With PET-OMAD-S (machine-learned potential), we obtain for LiTi2 [I4/mmm, no. 139] a volume of 17.4 Å³ per atom.

With r2SCAN meta-GGA, we obtain for Ag3Nb [P4/nmm, no. 129] (remark: doubtful: two programs disagree under PBEsol) a lattice constant c of 12.12 Å and a mean distance from the Ag site to its 10 nearest neighbours of 2.889 Å.

Calculations on Cd2Zn2S3Se [Cmm2] with Stillinger-Weber (force field) yield a volume of 23.0 Å³ per atom.

With HSE12s, we obtain for L12 Ni3Fe [Pm-3m] (+2.4% biaxial strain in the (001) plane) a density of states within about 0.2 eV of the Fermi level of 0.162 states/eV per atom, a spin polarisation near the Fermi level of 33.54 %, a largest spin moment on one atom of 3.679 μB, an energy relative to the unstrained cell of 6.905 meV/atom and a mean in-plane stress, positive in tension of 4.226 GPa. In experiments on unstrained Ni3Fe (Pm-3m), the ordered moment is 2.97 μB (for Fe, neutron diffraction).

Calculations on Ca3BrCl5 [Amm2, no. 38] with PET-OMat-S (machine-learned potential) yield a shear modulus (Hill average) of 12.14 GPa, a Young's modulus (Hill average) of 31.94 GPa, a Poisson's ratio (Hill average) of 0.316, a longitudinal speed of sound in a polycrystal of 4.056 km/s, a transverse speed of sound in a polycrystal of 2.104 km/s and an elastic Debye temperature of 238.5 K.

Calculations on Al5InAs6 [P-31m] with DFT (PBEsol) yield a formation energy of -0.19 eV per atom.

With PET-OMat-S (machine-learned potential), we obtain for Ca2KRbP2 [P4mm, no. 99] a lowest optical phonon at the zone centre (negative if imaginary) of 48.28 cm⁻¹.

With HISS, we obtain for GaInSe2I2 [Cm, no. 8] (+1.5% biaxial strain in the (010) plane) a theoretical band gap of 2.47 eV.